Simulation summary

We ran rigid-ion Morse (force field) on MgZnO2 [P-6m2] and found that its mean atomic volume is 11.0 Å³ per atom.

When BiRb2AsO6 [Fm-3m, no. 225] is calculated with DFT (PBEsol), the mean atomic volume is 13.6 Å³ per atom.

When CoFe3 [Cmmm, no. 65] is calculated with PET-OMat-S (machine-learned potential), the mean atomic volume is 11.5 Å³ per atom.

We ran MACE-MPA-0 (machine-learned potential) on ellisite (Tl3AsS3) and found that its mean atomic volume is 28.7 Å³ per atom. Experimentally, it has a volume of 26.41 Å³/atom (diffraction).

We ran DFT (PBEsol) on carbon dioxide (CO2) [P3121, no. 152] and found that its mean atomic volume is 7.1 Å³ per atom. Experiment gives CO2 (Pa-3) a volume of 14.82 Å³/atom (150 K, diffraction).

When VTa2CN2 [Amm2, no. 38] is calculated with MACE-MPA-0 (machine-learned potential), the mean atomic volume is 11.1 Å³ per atom.

We ran SevenNet-0+D3(BJ) (machine-learned potential) on zirconium titanate (ZrTiO4) [I-4m2, no. 119] and found that its mean atomic volume is 13.2 Å³ per atom.

When ZnHg3Se2S2 [Pm, no. 6] is calculated with Stillinger-Weber (force field), the mean atomic volume is 25.2 Å³ per atom.

When InGaSb2 [P3m1] is calculated with DFT (PBEsol), the mean atomic volume is 31.5 Å³ per atom.

We ran PET-OMat-S (machine-learned potential) on Cd2BaSb2 [P-3m1, no. 164] and found that its mean atomic volume is 33.7 Å³ per atom.

When NbTa5CN2 [P1, no. 1] is calculated with MACE-MPA-0 (machine-learned potential), the mean atomic volume is 13.8 Å³ per atom.

When InSr2SbN4 [C2/m, no. 12] is calculated with DFT (PBE), the mean atomic volume is 14.9 Å³ per atom.

When ZnBe3S2Se2 [R3m, no. 160] is calculated with PET-OMat-S (machine-learned potential), the mean atomic volume is 17.3 Å³ per atom.

When ZrCe2O6 [P-3m1, no. 164] is calculated with DFT (PBEsol), the mean atomic volume is 12.3 Å³ per atom.

When PbMgCSe [R3m, no. 160] is calculated with PET-OMat-S (machine-learned potential), the mean atomic volume is 23.6 Å³ per atom.

We ran DFT (PBEsol) on HfGeO4 [Fmmm] and found that its mean atomic volume is 25.8 Å³ per atom. Experimentally, HfGeO4 (I41/a) has a volume of 10.34 Å³/atom (diffraction).

When TiMoN2 [P-3m1] is calculated with DFT-LDA, the mean atomic volume is 9.4 Å³ per atom.

When PtZrS4 [P2/m, no. 10] is calculated with PBE+D3(BJ), the mean atomic volume is 19.7 Å³ per atom.

We ran SevenNet-0 (machine-learned potential) on Ba3CaTi4O12 [Im-3m] and found that its mean atomic volume is 12.8 Å³ per atom.

When TiZrSr2O6 [I4/m, no. 87] is calculated with DFT (PBEsol), the mean atomic volume is 12.8 Å³ per atom.

We ran r2SCAN meta-GGA on GaAlInSc3N6 [Cm, no. 8] and found that its mean atomic volume is 10.8 Å³ per atom.

When wolframite-type scandium tantalate [P2/c, no. 13] is calculated with MACE-MPA-0 (machine-learned potential), the mean atomic volume is 12.0 Å³ per atom.

When Au2Pt3Ag [C2, no. 5] is calculated with EAM (force field), the mean atomic volume is 15.6 Å³ per atom.

We ran DFT (PBEsol) on Zn17Lu2 [R-3m, no. 166] and found that its mean atomic volume is 14.9 Å³ per atom. Measurements on it find a volume of 15.85 Å³/atom (diffraction).